DFT results

* ordered BaYAgS2Te0.5Se0.5 in Amm2: LDA calculated bandgap 0.99 eV
* MoIrPt8 in P4/m: MACE-MPA-0 (machine-learned potential) bulk modulus B 275 GPa
* BaSi in Cmcm: MS-B86bl DOS near E_F (about ±0.2 eV) 0.237 states/eV per atom
* ordered VW0.5Mo0.5 in Fm-3m: HSE06 DOS near E_F (about ±0.2 eV) 0.644 states/eV per atom, mean Fermi velocity ⟨v_F⟩ 6.976 10⁵ m/s
* FeAl in Imma: PBEsol+DMFT calculated bandgap 0.00 eV; vs experimental value: FeAl (Pm-3m): band gap = 0 eV (metallic, no gap)
* PbGeSeTe in R3m: MVS electron effective mass m* 0.17 m_e
* TiW2Ga in P4/mmm: PET-OMat-S (machine-learned potential) lowest optical phonon frequency at Γ (imaginary shown as negative) 142.6 cm⁻¹
* ZnAlSiN3 in P2_1: r²SCAN+rVV10 volume per atom 10.3 Å^3/atom
* Ti3Sn in Pm-3m: r2SCAN cell length a 4.154 Å, calculated density 6.075 g cm⁻³, average nearest-neighbor distance 2.938 Å, shortest center-to-vertex distance in the Ti coordination polyhedron 2.938 Å, maximum first-shell Ti–neighbour separation r_max 2.938 Å; vs experimental value: Ti3Sn (P63/mmc): density = 6 g/cm³
* CaMg2Pd3 in P4/mmm, fixed CaMg2Ag3 cell: optPBE-vdW DOS near E_F (about ±0.2 eV) 0.409 states/eV per atom
* Au4Al2Sn3BiSb2 in I-42m: LDA ΔE_f -0.05 eV/atom
* ordered Si0.5Ge0.5O2 in Cc, (001) plane strained biaxially by -0.8%: r2SCAN lowest optical phonon frequency at Γ (imaginary shown as negative) 30.22 cm⁻¹, ε_∞ (isotropic average) 2.365, direction-averaged n(0) 1.538
* ordered Hg0.2Mg0.8Se0.8Te0.2 in Imm2: PBEsol ΔE_f -0.92 eV/atom
* MgNi2P2 in I4/mmm: HSE06 DOS near E_F (about ±0.2 eV) 0.304 states/eV per atom
* Nb2MoPt in P4/mmm, fixed Nb2MoCu cell: r2SCAN DOS near E_F (about ±0.2 eV) 0.864 states/eV per atom, mean Fermi velocity ⟨v_F⟩ 4.037 10⁵ m/s, isotropically averaged Drude plasma energy 5.732 eV, ω_p (basal plane) 5.386 eV, free-carrier plasma energy in the c direction 6.367 eV, direction-averaged resistivity scaling figure of merit (ρ_0λ) 7.288 10⁻¹⁶ Ω m²
* Rb2Na2HgAs2 in R-3m: LDA ΔE_f -0.43 eV/atom